We ran r²SCAN on tetragonal VZrC2 (space group #123) and found that its V/N is 11 Å^3/atom.
We ran PET-MAD-S 1.6 (machine-learned potential) on monoclinic GaAlPSb (space group #8) and found that its V/N is 24 Å^3/atom.
When ZrSnSe4 (space group Cmmm) (at 3 GPa) is calculated with rev-vdW-DF2, the V/N is 27 Å^3/atom.
When bcc Cu is calculated with GGA-PBEsol, the V/N is 11 Å^3/atom. Experiment gives Cu (Fm-3m) a volume of 11.58 Å³/atom (diffraction).
We ran GGA-PBE on RuCo2Pt2Si10 (space group I4mm) (at 12 GPa) and found that its V/N is 14 Å^3/atom.
When LuGaAl2O6 (space group R3) is calculated with GGA-PBE, the V/N is 10 Å^3/atom.
We ran GGA-PBE on rhombohedral IrVO3 (space group #161) (remark: not the ground state) and found that its V/N is 11 Å^3/atom.
We ran rev-vdW-DF2 on 2H-MoTe2 (space group #194) and found that its V/N is 26 Å^3/atom. In experiments on it, the volume is 24.96 Å³/atom (diffraction).
We ran LDA on hexagonal WReS2Se2 (space group #187) and found that its V/N is 18 Å^3/atom.
We ran r²SCAN on rhombohedral ScCdInO4 (space group #160) and found that its V/N is 14 Å^3/atom.
When orthorhombic CoPtPAs (space group #25) is calculated with GGA-PBEsol, the V/N is 14 Å^3/atom.
We ran vdW-DF on As (space group Pm-3m) and found that its V/N is 23 Å^3/atom. Experiment gives As (R-3m) a volume of 21.52 Å³/atom (299 K, diffraction).
We ran PET-OMat-S (machine-learned potential) on monoclinic Bi3P (space group #8) and found that its V/N is 32 Å^3/atom.
We ran PET-OMat-S (machine-learned potential) on C15 YAl2 and found that its V/N is 20 Å^3/atom.
When α-AgF2 (space group Pbca) (-2% uniaxial strain along [100]) is calculated with rev-vdW-DF2, the V/N is 14 Å^3/atom. Measurements on unstrained AgF2 (Pbca) find a volume of 13.59 Å³/atom (diffraction).
When monoclinic Hf4PtZn (space group #12) is calculated with LDA, the V/N is 18 Å^3/atom.
We ran SevenNet-l3i5 (machine-learned potential) on rhombohedral InGaNAs (space group #160) (-1% [0001] uniaxial strain) and found that its V/N is 19 Å^3/atom.
We ran PET-OMAD-S (machine-learned potential) on matlockite (PbFCl) (ε_biax = -1% in the (100) plane) and found that its V/N is 20 Å^3/atom. In experiments on unstrained PbFCl (P4/nmm), the volume is 20.31 Å³/atom (diffraction).
When rhombohedral KCr11O17 (space group #160) is calculated with PBE+U, the V/N is 13 Å^3/atom.
We ran GGA-PBE on hexagonal MoAs (space group #194) and found that its V/N is 16 Å^3/atom.
When monoclinic TaNb3Se8 (space group #10) (ε_biax = +1.5% in the (100) plane) is calculated with GFN1-xTB (tight binding), the V/N is 19 Å^3/atom.
When rhombohedral NaYAsBr (space group #160) (external pressure of 8 GPa) is calculated with r²SCAN, the V/N is 23 Å^3/atom.
We ran GGA-PBE on orthorhombic Ga3AlPAs3 (space group #38) (-1.6% [010] uniaxial strain) and found that its V/N is 23 Å^3/atom.
We ran rev-vdW-DF2 on beta-SnSe (space group Cmcm) and found that its V/N is 27 Å^3/atom. As measured, SnSe (Fm-3m) has a volume of 27.27 Å³/atom (diffraction).
We ran PET-OMat-S (machine-learned potential) on monoclinic Ru3Ir2Co (space group #12) (ε_biax = +1% in the (100) plane) and found that its V/N is 14 Å^3/atom.
When Ba2TiSnO6 (space group P4/mmm) is calculated with CHGNet 0.3.0+D3(BJ) (machine-learned potential), the V/N is 14 Å^3/atom.
We ran LDA on trigonal PtSb2 (space group #164) and found that its V/N is 23 Å^3/atom. Measurements on PtSb2 (Pa-3) find a volume of 22.28 Å³/atom (diffraction).
When YScAuGa (space group P-43m) (+1.6% biaxial strain in the (001) plane) is calculated with GGA-PBEsol, the V/N is 21 Å^3/atom.
We ran r²SCAN on InAlPAs (space group Pmm2) and found that its V/N is 24 Å^3/atom.
When chalcopyrite CuGaSe2 (-1% [110] uniaxial strain) is calculated with GGA-PBEsol, the V/N is 21 Å^3/atom. In the lab, unstrained CuGaSe2 (I-42d) shows a volume of 21.76 Å³/atom (293 K, diffraction).
We ran GGA-PBEsol on rhombohedral CoRuSi2Ge2 (space group #166) and found that its V/N is 15 Å^3/atom.
We ran PBE+D3(BJ) on trigonal Ga2SeS (space group #156) (ordering with P3m1 symmetry, 0% of pairs unlike) and found that its V/N is 23 Å^3/atom.